Computed values

K₂NaLiS₂O₈ [P3, no. 143]
functional: r2SCAN meta-GGA
static dielectric constant ε0: 11.7

CsTaB₂O₆ [R-3m, no. 166]
functional: r2SCAN meta-GGA
magnetic moment per atom: 0.00 μB per atom

Ta₃LuC₃N [P4/nmm, no. 129]
functional: a sum over the Fermi surface (r2SCAN on LDA's structure, without spin-orbit coupling)
ρλ along the worst axis: 26.1 10⁻¹⁶ Ω m²
transport spin polarisation Pt (negative for minority spin): 0.0 %

NbOBrCl [C2/c, no. 15], gap: HSE06, wavelength: 496, thickness: 500
functional: r2SCAN with independent particles and HSE06's gap
α(496 nm): 0.60 per μm
theoretical maximum solar cell efficiency for a film 500 nm thick: 12.3 %
independent-particle electronic dielectric constant: 5.04

thallium lead iodide [Cmcm, no. 63]
functional: r2SCAN+rVV10
electron effective mass m*: 0.37 mₑ

cubic perovskite SrNbO3 [Pm-3m]
functional: r2SCAN, from the Fermi surface
average plasma frequency: 4.83 eV

AlNH₂ [P3m1, no. 156]
functional: r2SCAN+rVV10
magnetic moment per atom: 0.00 μB per atom

rhombohedral antimony(III) telluride [R-3m, no. 166], temperature: 600, doping: 20
functional: r2SCAN meta-GGA
two-signed thermoelectric power at T = 600 K: 0 μV/K
ratio of best-axis to polycrystalline power factor (n-type): 1.38

thallium formate [C2/c, no. 15]
functional: r2SCAN meta-GGA
D_calc: 4.87 g cm⁻³
energy relative to competing phases: 134 meV/atom
energy of cohesion: 4.46 eV/atom

La3ZrSb5 [P63/mcm]
functional: r2SCAN+rVV10
D_calc: 7.24 g cm⁻³
energy relative to competing phases: -16 meV/atom
energy of cohesion: 4.88 eV/atom
Fermi-level density of states: 0.35 per eV per atom

Co₉Y₂Li₃O₁₈ [C2/m, no. 12], temperature: 300
functional: Boltzmann equation in PET-MAD, on a structure that the potential relaxed and DFT didn't
off-diagonal fraction κOD/κL at 300 K (phonon Boltzmann transport, MLFF): 5 %
4-phonon scattering normalised by total scattering for heat-transporting modes at 300 K (phonon Boltzmann equation, MLFF): 8 %
MFP below which phonons contribute 50% of κ_lat at 300 K (ML potential, BTE): 21.4 nm

MgGe₂Sb₂S₂ [P-3m1, no. 164]
functional: r2SCAN+rVV10
D_calc: 4.39 g cm⁻³
energy of cohesion: 3.61 eV/atom

CaIn2P2 [P63/mmc], gap: HSE06, wavelength: 589, thickness: 500
functional: r2SCAN with independent particles and HSE06's gap, at long wavelengths
index of refraction n(λ → ∞) at the independent-particle level: 3.17
long-wavelength birefringence in the independent-particle approximation: 0.184

scandium(III) selenide [R3m, no. 160]
functional: r2SCAN meta-GGA
D_calc: 4.48 g cm⁻³
energy relative to competing phases: 71 meV/atom
energy of cohesion: 5.03 eV/atom
observed: Sc2Se3 (Fddd): cohesive energy 4.91 eV per atom (heats of formation); Sc2Se3 (Sc2S3 type, orthorhombic, Fddd): density 4.55 g/cm³ (298 K)

RuSiP [P2₁/c, no. 14]
functional: r2SCAN meta-GGA
E_form: -0.36 eV/atom

ThPbSe [P4/nmm, no. 129]
functional: DFT (PBEsol)
resistivity of a square wire of width 8 nm at 300 K: 29.2 μΩ-cm

Be₂Pt₃Sr [P6/mmm, no. 191]
functional: r2SCAN meta-GGA
calculated band gap Eg: 0.00 eV

silver cyanate [P2₁/m, no. 11]
functional: r2SCAN+rVV10
wavenumber of the softest optical phonon: 29 cm⁻¹
maximum phonon frequency ω_max at Γ (with NAC): 2347 cm⁻¹
total hyperbolic bandwidth: 229 cm⁻¹

SrCa3Zr4O12 [P42mc]
functional: DFT (PBEsol)
magnetic moment per atom: 0.00 μB per atom

hexagonal praseodymium(III) oxide
functional: r2SCAN meta-GGA
D_calc: 6.85 g cm⁻³
energy relative to competing phases: -445 meV/atom
observed: density 6.88 g/cm³ (trigonal)

Rh2TlIn [Fm-3m]
functional: r2SCAN meta-GGA
D_calc: 12.79 g cm⁻³
energy relative to competing phases: 68 meV/atom
energy of cohesion: 4.04 eV/atom
Fermi-level density of states: 0.74 per eV per atom

magnesium fluoride [I4₁/amd, no. 141]
functional: r2SCAN meta-GGA
D_calc: 2.88 g cm⁻³
energy relative to competing phases: 41 meV/atom
energy of cohesion: 4.95 eV/atom
observed: MgF2 (P42/mnm): cohesive energy 352 kcal/mol; MgF2 (sellaite, P42/mnm): density 3.15 g/cm³ (specific gravity)

TiRuRhIn [P4/mmm]
functional: r2SCAN meta-GGA
D_calc: 9.87 g cm⁻³
energy relative to competing phases: 20 meV/atom
energy of cohesion: 5.36 eV/atom
Fermi-level density of states: 0.19 per eV per atom

rock-salt MnO [Fm-3m]
functional: a learned potential, quasi-harmonic to first order, on a structure that the potential relaxed and DFT didn't
orientationally averaged coefficient of linear thermal expansion α at 300 K from a machine-learned interatomic potential: 11.6 ×10⁻⁶ K⁻¹
average coefficient of linear thermal expansion between 300 and 1000 K from a machine-learned interatomic potential: 13.0 ×10⁻⁶ K⁻¹
average Grüneisen parameter at 300 K from a machine-learning potential: 1.71
thermal pressure coefficient αK_T at 300 K (MLIP): 5.53 MPa/K
MLIP-predicted coefficient of thermal expansion αa at 300 K: 11.6 ×10⁻⁶ K⁻¹
linear thermal expansion coefficient along the b axis at 300 K from a machine-learned potential: 11.6 ×10⁻⁶ K⁻¹
observed: linear thermal expansion coefficient 11.4 10⁻⁶/K (293 K, dilatometry), Grüneisen parameter 1.51 (350 K)

GaInSi₂S₂ [P2₁/m, no. 11]
functional: HSE06 hybrid DFT
magnetic moment per atom: 0.00 μB per atom

MnCo₃O₄ [Cmmm, no. 65]
functional: a learned potential, quasi-harmonic to first order, on a structure that the potential relaxed and DFT didn't
orientationally averaged coefficient of linear thermal expansion α at 300 K from a machine-learned interatomic potential: 10.6 ×10⁻⁶ K⁻¹
average coefficient of linear thermal expansion between 300 and 1000 K from a machine-learned interatomic potential: 12.0 ×10⁻⁶ K⁻¹
average Grüneisen parameter at 300 K from a machine-learning potential: 1.61
thermal pressure coefficient αK_T at 300 K (MLIP): 5.68 MPa/K
MLIP-predicted coefficient of thermal expansion αa at 300 K: 10.8 ×10⁻⁶ K⁻¹
linear thermal expansion coefficient along the b axis at 300 K from a machine-learned potential: 9.9 ×10⁻⁶ K⁻¹

PtYP [P6₃/mmc, no. 194]
functional: r2SCAN+rVV10
D_calc: 9.26 g cm⁻³
energy relative to competing phases: 9 meV/atom
energy of cohesion: 6.18 eV/atom
Fermi-level density of states: 0.41 per eV per atom

Be₂LiF₅ [C2, no. 5]
functional: r2SCAN+rVV10
calculated direct gap Eg^dir: 8.78 eV

FeCaLiAs₂ [Cmc2₁, no. 36]
functional: r2SCAN meta-GGA
magnetic moment per atom: 0.00 μB per atom

Na3Cu3P2 [R-3m], temperature: 300, doping: 20
functional: scattering in proportion to the density of states in r2SCAN
Seebeck coefficient α with DOS-proportional scattering at an n-type carrier density of 10²⁰ cm⁻³ and 300 K: -93 μV/K
thermoelectric power for 10²⁰ holes/cm³ at 300 K in the DOS scattering model: 113 μV/K

WTaNaS₄ [Pmma, no. 51]
functional: r2SCAN meta-GGA
E_form: -1.21 eV/atom

CrP₂H [R-3m, no. 166]
functional: HSE06 hybrid DFT
calculated band gap Eg: 0.88 eV